Simulation summary

LiNb₃O₈ in Cm, monoclinic; SCAN+rVV10; mean atomic volume 13 Å³/atom; vs experimental value: LiNb3O8 (P21/c): volume = 11.40 Å³/atom (diffraction)
BaPdInGa in R3m, rhombohedral; SCAN+rVV10; mean atomic volume 26 Å³/atom
InGa₃Sb₂As₂ in Pmm2, orthorhombic; HSE06; mean atomic volume 27 Å³/atom
Li₂BaCaP₂ in P-3m1, trigonal; LDA; mean atomic volume 21 Å³/atom
NbW4Mo in C2/m, at 6 GPa; PBEsol; mean atomic volume 16 Å³/atom
InAsS3 in C2/m; r2SCAN+D3(BJ); mean atomic volume 23 Å³/atom
LiYSeTe in P3m1; WC; mean atomic volume 28 Å³/atom
SrCuO₂ in Cmcm, orthorhombic; r2SCAN; mean atomic volume 14 Å³/atom
CuPt-ordered InSb₀.₅As₀.₅; r2SCAN; mean atomic volume 32 Å³/atom
Au4In7Sn in P-43m; PET-OMAD-S (machine-learned potential); mean atomic volume 23 Å³/atom
CaMgAl in P-62m, hexagonal; r2SCAN; mean atomic volume 26 Å³/atom
Gd₅YAg₄Al₂ in I4/mmm, tetragonal; PBEsol; mean atomic volume 23 Å³/atom
Ir₄Sb₄Se₃S in R3, rhombohedral; HSE06; mean atomic volume 19 Å³/atom
Sr₃Hf₂TiPt₆ in Cmmm, orthorhombic; OFR2; mean atomic volume 20 Å³/atom
AuAl in Pm-3m; MS2; mean atomic volume 16 Å³/atom
Pd₄Al₃ in Immm, orthorhombic; PET-OMat-S (machine-learned potential); mean atomic volume 15 Å³/atom
CSi3 in P-6m2; r2SCAN; mean atomic volume 15 Å³/atom
Cs₂SeI₄ in I4/mmm, tetragonal; r2SCAN+D3(BJ); mean atomic volume 51 Å³/atom
α-PbO2-type GeO2 in Pbcn; rev-vdW-DF2; mean atomic volume 10 Å³/atom; vs experimental value: GeO2 (P42/mnm): volume = 9.22 Å³/atom (diffraction)
IrCu₃ in Pmm2, orthorhombic; optB88-vdW; mean atomic volume 13 Å³/atom
NaNbN₂ in R-3m, rhombohedral; PET-OMAD-S (machine-learned potential); mean atomic volume 12 Å³/atom
InGa₂Se₂ in R3m, rhombohedral; r2SCAN; mean atomic volume 23 Å³/atom
Ga₃NAs₂ in P3m1, trigonal, (10-10)-plane biaxial strain: +1.2%; HSE06; mean atomic volume 19 Å³/atom
Nb₄Rh₄Sn₃Sb in P-43m, cubic, (111)-plane biaxial strain: +1%; PET-OMat-S (machine-learned potential); mean atomic volume 20 Å³/atom
PbO in P2₁3, cubic; PBEsol; mean atomic volume 19 Å³/atom; vs experimental value: PbO (P4/nmm): volume = 19.88 Å³/atom (300 K, diffraction)
D019 WIr₃; PET-OMat-S (machine-learned potential); mean atomic volume 15 Å³/atom; vs experimental value: volume = 14.35 Å³/atom (diffraction)
Be₂SnGeAs₄ in I-4, tetragonal, (001)-plane biaxial strain: +1%; HSE06; mean atomic volume 21 Å³/atom
GaAlAsSb in Pmm2, -2.4% biaxial strain in the (001) plane; PBEsol; mean atomic volume 25 Å³/atom
HgZn₂CdSSe₃ in Cm, monoclinic, (001)-plane biaxial strain: +0.75%; HSE06; mean atomic volume 25 Å³/atom
BaPt4Zn in F-43m; PET-OMat-S (machine-learned potential); mean atomic volume 20 Å³/atom
HfCoZnIn in Imm2, orthorhombic; r2SCAN; mean atomic volume 16 Å³/atom
InBSb₂ in P-4m2, tetragonal, uniaxial strain ∥ [100]: +2%; PBEsol; mean atomic volume 25 Å³/atom